Calculated properties

Calculations on the (001) surface of rock-salt PbSe [Fm-3m] (6.2 Å film) with HSE06@PBE yield an E$_{vac}$ − E$_{CBM}$ of 2.93 eV. Measurements on PbSe (Fm-3m) find an electron affinity of 4.2 eV.
With DFT (LDA), we obtain for a (10$\bar{1}$0)-oriented surface of hexagonal cadmium telluride (16.2 Å film) an E$_{vac}$ − E$_{CBM}$ of 4.63 eV. Experiment gives CdTe (F-43m) an electron affinity of 4.28 eV.
Calculations on the (110) surface of YSc2In2N5 [I4mm] (9.4 Å film) with revTPSS yield an E$_{vac}$ − E$_{CBM}$ of 3.37 eV.
Calculations on a (100)-oriented surface of polar orthorhombic zirconium dioxide (5.3 Å film) with DFT (PBE) (remark: doubtful: the cells may differ in a second way, such as a distortion that only some of them made, so their differences needn't come from the stated change) yield an E$_{vac}$ − E$_{CBM}$ of 3.50 eV. Measurements on ZrO2 (phase not stated) find an electron affinity of 2.5 eV.
Calculations on a (001)-oriented surface of calcium molybdate [I4$_{1}$/a] (11.1 Å film) with DFT (r2SCAN) yield an E$_{vac}$ − E$_{CBM}$ of 3.99 eV.
With revPBE, we obtain for a (001)-oriented surface of Zn$_{3}$Mg$_{4}$O$_{7}$ [C2/m] (13.4 Å film) an E$_{vac}$ − E$_{CBM}$ of 3.40 eV.
Calculations on a freestanding sheet of 2H-WSSe (2 layers) with DFT (r2SCAN) (remark: doubtful) yield an E$_{vac}$ − E$_{CBM}$ of 3.44 eV.
With rev-vdW-DF2, we obtain for a sheet of Sn2SSe [Amm2] (4 layers) (remark: doubtful) an E$_{vac}$ − E$_{CBM}$ of 3.64 eV.
Calculations on a (010)-oriented surface of ordered Sc$_{0.5}$Al$_{0.5}$N [Pna2$_{1}$] (6.8 Å film) with DFT (r2SCAN) yield an E$_{vac}$ − E$_{CBM}$ of 1.79 eV.
Calculations on a (001)-oriented surface of Sc$_{2}$AlN$_{3}$ [Immm] (13.9 Å film) with revPBE yield an E$_{vac}$ − E$_{CBM}$ of 2.10 eV.
With optB86b-vdW, we obtain for a freestanding sheet of MoSTe [P$\bar{3}$m1] (2 layers) an E$_{vac}$ − E$_{CBM}$ of 5.14 eV.
Calculations on the (11-20) surface of In2GaAl2As5 [R3m] (4.1 Å film) with DFT (PBEsol) yield an E$_{vac}$ − E$_{CBM}$ of 3.71 eV.
With rVV10, we obtain for a (110)-oriented surface of stishovite (silicon dioxide) (5.9 Å film) an E$_{vac}$ − E$_{CBM}$ of 4.18 eV. Measurements on SiO2 (amorphous) find an electron affinity of 0.9 eV (300 K, approximate).
With hybrid DFT (HSE06), we obtain for a freestanding sheet of MoW$_{3}$S$_{6}$Se$_{2}$ [Cm] (2 layers) (remark: doubtful) an E$_{vac}$ − E$_{CBM}$ of 4.24 eV.
With PBEsol+D3(BJ), we obtain for a (111)-oriented surface of cesium hexaiodostannate [Fm$\bar{3}$m] (20.0 Å film) an E$_{vac}$ − E$_{CBM}$ of 5.47 eV.
Calculations on the (100) surface of SnSiO4 [P-421m] (9.1 Å film) with RPBE yield an E$_{vac}$ − E$_{CBM}$ of 5.32 eV.